formula; symmetry; system; functional; theoretical band gap [eV]; measured
10H-SiC; P3m1; -; PBE+D3(BJ); 2.00; SiC (6-layer polytype, P63mc): band gap = 3.02 eV (an indirect gap, less the exciton's binding energy, at 4.2 K, by photoluminescence)
NaSrIn3P4; P-43m; +3% biaxial strain in the (001) plane; r2SCAN; 0.40; -
ordered SnZr0.5Ti0.5O3; R3m; -; PBE0; 3.87; -
MoNbSi2; R-3m; -; revTPSS; 0.00; -
WAl; Cmmm; cell parameters taken from NbAl; MS2; 0.00; -
ordered Al0.5Ga0.5N; P3m1; -; rev-vdW-DF2; 2.24; -
cubic perovskite CsCdF3; -; -; r2SCAN; 4.15; -
HfAl; P4/mmm; -; PBE; 0.00; -
moganite (SiO2); C2/c; under uniaxial strain of -1% in the [001] direction; r2SCAN; 6.62; unstrained SiO2 (amorphous, fused silica): band gap = 9.0 eV (298 K)
ordered InSe0.5S0.5; P-6m2; -; HSE06@PBE; 1.09; -
HfWO5; Pm; ε_biax = +1.5% in the (100) plane; PBE; 0.29; -
inverse perovskite Ca3SnO; -; [001], [110] shear strain component = +6.75%; HSE06; 0.20; -